[B3LYP] GeSiC2 [P63mc]: calculated band gap = 3.89 eV
[LDA] α-SnS, +3% biaxial strain in the (100) plane, other dimensions held (remark: doubtful): calculated band gap = 1.04 eV [lab value: unstrained SnS (Pnma): band gap 1.07 eV]
[GW (G₀W₀@PBE)] GaIn2BN4 [Pm, #6]: calculated band gap = 1.00 eV
[HSE06@PBE] Zn3HgSe4 [Pm, #6], -1.5% biaxial strain in the (010) plane: calculated band gap = 1.61 eV
[vdW-DF-cx] ZnSiPAs [R3m, #160], -3% biaxial strain in the (0001) plane, other dimensions held: calculated band gap = 0.00 eV
[PBE] nickeline (NiAs) [P63/mmc]: calculated band gap = 0.00 eV [lab value: band gap 0 eV (niccolite, metallic, no gap)]
[HSE06] Sb2Te3 [R-3m, #166], -0.75% uniaxial strain along [11-20] (remark: doubtful: the step to a band edge, which was taken from another method's bands, may not hold here): calculated band gap = 0.00 eV [lab value: unstrained Sb2Te3 (R-3m): band gap 0.28 eV]
[LDA] Ba2ZrTiO6 [Fm-3m]: calculated band gap = 2.36 eV [lab value: Ba2ZrTiO6 (alloy, Pm-3m): band gap 3.3 eV (diffuse reflectance)]
[GLLB-SC] BaTeSe [Fmmm]: calculated band gap = 1.13 eV
[LDA] CdSnS2 [P4/nmm, #129], at 2 GPa: calculated band gap = 0.00 eV
[HSE06] WMoS2Te2 [P3m1]: calculated band gap = 0.60 eV
[HSE06@PBE] TaNbO5 [Pmc2_1, #26], +3% biaxial strain in the (010) plane: calculated band gap = 4.48 eV
[HSE06] Pb2SSe [P2/m, #10], +2% biaxial strain in the (010) plane: calculated band gap = 0.61 eV [lab value: unstrained PbS0.5Se0.5 (alloy, Fm-3m): band gap 0.33 eV (300 K)]
[r²SCAN+rVV10] Se2S [C2, #5], -2% biaxial strain in the (001) plane: calculated band gap = 1.33 eV
[PBEsol] GeSi4 [R3m, #160], +1.12% shear strain between [11-20] and [1-100]: calculated band gap = 0.34 eV [lab value: Si0.8Ge0.2 (alloy, amorphous): optical gap 1.62 eV (film, hydrogenated (a-Si1-xGex:H), glow discharge)]
[PBE] YPdAlO4 [I4mm, #107]: calculated band gap = 0.00 eV
[PBEsol] CaCH2Se3Cl [C2/m, #12]: calculated band gap = 0.00 eV
[GW (G₀W₀@PBE)] Y2STe2 [P-6m2]: calculated band gap = 1.73 eV
[r2SCAN] As [Cmce, #64], +3% uniaxial strain along [001]: calculated band gap = 0.00 eV [lab value: unstrained As (Cmce): band gap 0.29 eV (quoted from a scanning tunnelling study)]
[TPSS] SnGePb6 [P-42m, #111], +1.5% biaxial strain in the (001) plane, other dimensions held: calculated band gap = 0.00 eV
[PBE0] CuAu-type GaInP2: calculated band gap = 2.55 eV [lab value: GaInP2 (alloy, F-43m): band gap 1.9 eV (295 K)]
[HSE06] TiGeO4 [Cmmm, #65], on the lattice of SnGeO4: calculated band gap = 2.54 eV
[HSEsol] HfPtS4 [P2/m, #10]: calculated band gap = 1.40 eV
[PBE] TiPt2Se4Te2 [C2/m]: calculated band gap = 0.00 eV